Calculated properties

At the SevenNet-0 (machine-learned potential) level, CuScS2 (I-42d, #122) (shear strain of +2.25% between the [001] and [110] directions) shows a strain energy of 0.758 meV atom⁻¹ and a tangential stress of 0.503 GPa.

At the PBE0 level, Lu2Al2GaN5 (R-3m, #166) shows an elastic modulus C33 of 490.4 GPa, an elastic modulus C44 of 110.7 GPa, a νH of 0.279, a longitudinal wave velocity of the polycrystalline aggregate of 6.624 km s⁻¹, a transverse elastic wave velocity in the polycrystal of 3.666 km s⁻¹ and a Debye temperature (elastic) of 554.7 K.

In the lab, unstrained InSe (P-6m2) shows a highest zone-centre phonon of 226 cm⁻¹ (Raman scattering). According to rVV10, epsilon-InSe (+2.4% strain along the [0001] axis, no transverse cell relaxation) (remark: doubtful: differences from other cells or methods may come from unequal k-meshes, smearings or other settings; without LO-TO splitting) has a maximum zone-center phonon frequency (no LO-TO splitting) of 209 cm⁻¹.

At the r²SCAN level, Ti2CSb (P63/mmc, #194) shows an a of 3.241 Å, a c of 13.12 Å, a density of 6.384 g/cm3 and a mean nearest-neighbor separation of 2.343 Å.

According to r²SCAN, SrCaSn4Se6 (C2/m, #12) has a mean separation ⟨d⟩ between calcium and its 6 closest neighbors of 2.976 Å and a mean separation ⟨d⟩ between strontium and its 6 closest neighbors of 3.105 Å.

At the LDA level, Ir2Si3 (P-3m1) (on the lattice of Co2Si3) shows a DOS near EF (about ±0.2 eV) of 0.186 states/eV per atom.

According to vdW-DF2, BaGa2O4 (P21, #4) has an average electron effective mass of 0.37 m0.

According to vdW-DF2, Cs4ClBr3 (Pm-3m) (on the lattice of Fr4ClBr3) has a calculated bandgap energy of 3.74 eV.

At the r²SCAN level, Y4Ti4Si3Ge (I4mm) shows a density of 4.708 g/cm3, a mean nearest-neighbor separation of 2.791 Å, an a of 5.721 Å, a c of 15.17 Å, a mean separation ⟨d⟩ between germanium and its 9 closest neighbors of 2.889 Å and a mean separation ⟨d⟩ between silicon and its 9 closest neighbors of 2.874 Å.

At the rVV10 level, Hf6TeSe3 (Amm2, #38) (same cell size and shape as Ti6TeSe3) (remark: without LO-TO splitting) shows a maximum zone-center phonon frequency (no LO-TO splitting) of 249 cm⁻¹.

According to PET-MAD-S 1.6 (machine-learned potential), Zn3Te2O (Cmc21, #36) has a V/N of 21.3 Å^3/atom.

In experiments on WSi2 (hexagonal, P6222), the band gap is 0.4 eV (film, resistivity vs temperature). According to N12, hexagonal WSi2 (P6222) (+1.6% uniaxial strain along [11-20]) has a calculated bandgap energy of 0.00 eV.